Simulation summary

At the r2SCAN meta-GGA level, BaCaPt3Cu [R3m, rhombohedral] shows a mean atomic volume of 19.5 Å³ per atom.
According to DFT (PBEsol), Fe2Co3Sb4 [Cm] has a mean atomic volume of 16.7 Å³ per atom.
According to r2SCAN meta-GGA, ordered Mg0.5Zn0.25Hg0.25Se [Cm, monoclinic] has a mean atomic volume of 26.1 Å³ per atom.
According to PET-MAD-S 1.6 (machine-learned potential), K4AgCl5 [I4, tetragonal] has a mean atomic volume of 29.0 Å³ per atom.
At the rev-vdW-DF2 level, As2SO2 [C2, monoclinic] shows a mean atomic volume of 19.1 Å³ per atom.
According to PET-OMAD-S (machine-learned potential), Cu5Sn [R32, rhombohedral] has a mean atomic volume of 13.0 Å³ per atom.
At the Stillinger-Weber (force field) level, hawleyite (CdS) shows a mean atomic volume of 24.8 Å³ per atom. Measurements on it find a volume of 24.81 Å³/atom (diffraction).
According to DFT (PBEsol), CeY3Rh4P4 [C2, monoclinic] has a mean atomic volume of 18.2 Å³ per atom.
According to r2SCAN meta-GGA, YScAsTe [Cm, monoclinic] has a mean atomic volume of 25.0 Å³ per atom.
According to rev-vdW-DF2, GeSb2Se4 [Cm, monoclinic] has a mean atomic volume of 26.0 Å³ per atom.
At the DFT (PBEsol) level, CoCrP2 [P21/m] shows a mean atomic volume of 11.4 Å³ per atom.
At the PET-MAD-S 1.6 (machine-learned potential) level, Pd2TeSe6 [P-31m, trigonal] shows a mean atomic volume of 21.8 Å³ per atom.
According to HSE06 hybrid DFT, LaSe2 [Immm, orthorhombic] has a mean atomic volume of 29.5 Å³ per atom.
According to DFT (PBEsol), AgCuNiSn [Ama2, orthorhombic] has a mean atomic volume of 14.7 Å³ per atom.
At the r2SCAN meta-GGA level, La2SbSe [R-3m, rhombohedral] shows a mean atomic volume of 31.8 Å³ per atom.
According to DFT (PBEsol), Sr3Ir2Ga4 [C2/m, monoclinic] has a mean atomic volume of 22.8 Å³ per atom.